Calculated properties

Task: estimate the GGA-PBEsol result for HgTiO3 (R-3c, rhombohedral) (+2% uniaxial strain along [1-100]).
Answer: electron effective mass 0.43 m0

Task: estimate the GGA-PBE result for Cs2CuCl4 (I4/mmm, tetragonal).
Answer: net magnetic moment μ 0.09 Bohr magnetons per atom
Experiment gives it a saturation moment per atom of 0.1557 μB (tetragonal layered, in the basal plane, 2 K, SQUID magnetization).

Task: estimate the GGA-PBE result for SnSi2 (P3m1, trigonal).
Answer: calculated band gap E_g 0.00 eV

Q: What does GGA-PBE give for ordered Ge0.5Si0.5O2 (P-42_1m, tetragonal)?
A: The length of lattice vector a is 4.354 Å, the length of lattice vector c is 5.611 Å, the density is 5.141 g/cm^3 and the mean nearest-neighbour (NN) spacing is 1.804 Å.

Q: What does PET-OMat-S (machine-learned potential) give for PtPdGa2 (P4/mmm, tetragonal) (on the lattice of PtNiGa2) (remark: without LO-TO splitting)?
A: The top zone-centre optical mode is 224 cm⁻¹.

Task: estimate the WC result for AgAu4In (P-6m2, hexagonal).
Answer: calculated band gap E_g 0.00 eV

Task: estimate the vdW-DF-C09 result for A15 Ta3Sn.
Answer: mean density of states in a window of roughly ±0.2 eV centred on E_F 1.143 states/eV per atom

Q: What does GGA-PBE give for NbWCN (P3m1, trigonal) (+2.25% biaxial strain in the (0001) plane)?
A: The mean density of states in a window of roughly ±0.2 eV centred on E_F is 0.167 states/eV per atom, the average Fermi velocity is 3.067 10⁵ m/s, the energy relative to the unstrained structure is 25.12 meV atom⁻¹ and the ⟨σ_∥⟩ (tension positive) is 16.00 GPa.

Task: estimate the GGA-PBE result for Fe4Co3Pt (P4/mmm) (on the lattice of Fe4Co3Ni).
Answer: mean density of states in a window of roughly ±0.2 eV centred on E_F 0.995 states/eV per atom, electron spin polarization in an energy window around E_F -69.88 % and maximum site-projected spin moment 2.725 μ_B

Q: What does GGA-PBE give for chalcopyrite CuAlTe2 (+2.4% uniaxial strain along [110])?
A: The length of lattice vector a is 6.165 Å, the length of lattice vector c is 11.94 Å, the density is 5.062 g/cm^3, the mean nearest-neighbour (NN) spacing is 2.619 Å, the shortest Al nearest-neighbour distance is 2.663 Å and the maximum first-shell bond length around aluminum is 2.678 Å.
As measured, unstrained CuAlTe2 (chalcopyrite, I-42d) has a = 5.976, c = 11.8 Å (298 K) and a density of 5.5 g/cm³.

Task: estimate the r2SCAN meta-GGA result for Ni3Sn2Bi2 (C2/m) (+4.5% biaxial strain in the (001) plane) (remark: doubtful: the cell's symmetry or starting geometry may have kept it from a lower structure).
Answer: length of lattice vector c 5.329 Å, density 9.747 g/cm^3, mean nearest-neighbour (NN) spacing 2.695 Å, shortest Sn nearest-neighbour distance 2.686 Å, maximum first-shell bond length around tin 2.780 Å and lattice strain perpendicular to the (001) planes -4.049 %

Task: estimate the PET-MAD-S 1.6 (machine-learned potential) result for YScInN3 (C2/m, monoclinic) (at 8 GPa).
Answer: cell volume per atom 12.4 Å3/atom

Q: What does r2SCAN meta-GGA give for Mo2Cr2CN3 (P-6m2, hexagonal) (P-6m2 order with 20% unlike pairs)?
A: The mean density of states in a window of roughly ±0.4 eV centred on E_F is 0.482 states/eV per atom.

Q: What does r²SCAN+rVV10 give for RbSr3AsSe2 (P4/mmm) (-3% biaxial strain in the (001) plane)?
A: The mean density of states in a window of roughly ±0.2 eV centred on E_F is 0.198 states/eV per atom.

Task: estimate the PBE+D3 result for Cs3KAg2Sb2 (Pm, monoclinic).
Answer: calculated band gap E_g 1.10 eV

Q: What does AM05 give for CoCu3 (Cmmm, orthorhombic) (+3% biaxial strain in the (001) plane)?
A: The net magnetic moment μ is 0.37 Bohr magnetons per atom.

Q: What does GGA-PBE give for K3SbTe4 (R3c, rhombohedral)?
A: The density is 3.825 g/cm^3, the mean nearest-neighbour (NN) spacing is 3.052 Å, the length of lattice vector a is 12.36 Å, the length of lattice vector c is 14.77 Å and the mean radius of the first coordination shell around the tellurium site is 2.769 Å.

Task: estimate the GGA-PBEsol result for a 2D slab of CdSiSeTe2 (-0.5% uniaxial strain in its plane, at right angles to a shortest lattice vector) (remark: doubtful).
Answer: work function 4.74 eV

Task: estimate the GGA-PBE result for ordered Sn0.5Si0.5O2 (C222_1, orthorhombic) (on the lattice of GeSiO4).
Answer: mean nearest-neighbour (NN) spacing 1.691 Å and average distance from the Sn site to its 4 nearest neighbors 1.955 Å

Task: estimate the GGA-PBEsol result for HfTaC2 (P4/mmm, tetragonal) (remark: without LO-TO splitting).
Answer: top zone-centre optical mode 645 cm⁻¹

Q: What does r²SCAN+D3(BJ) give for layered α-LiAlO2 (+1% uniaxial strain along [0001])?
A: The cell volume per atom is 7.9 Å3/atom.
Measurements on unstrained LiAlO2 (P41212) find a volume of 10.52 Å³/atom (diffraction).

Task: estimate the PET-MAD-S 1.6 (machine-learned potential) result for LiZrAu2 (Fm-3m, cubic) (at 2 GPa).
Answer: cell volume per atom 17.7 Å3/atom

Q: What does GGA-PBEsol give for Fe2PtNi9 (P4/mmm, tetragonal) (+4.5% biaxial strain in the (100) plane)?
A: The mean density of states in a window of roughly ±0.4 eV centred on E_F is 1.128 states/eV per atom, the electron spin polarization in an energy window around E_F is -52.59 %, the maximum site-projected spin moment is 2.850 μ_B, the energy relative to the unstrained structure is 30.53 meV atom⁻¹ and the ⟨σ_∥⟩ (tension positive) is 8.589 GPa.

Task: estimate the MACE-MPA-0 (machine-learned potential) result for EuCo2Si2 (I4/mmm, tetragonal) (-1% biaxial strain in the (001) plane).
Answer: energy relative to the unstrained structure 2.060 meV atom⁻¹ and ⟨σ_∥⟩ (tension positive) -2.094 GPa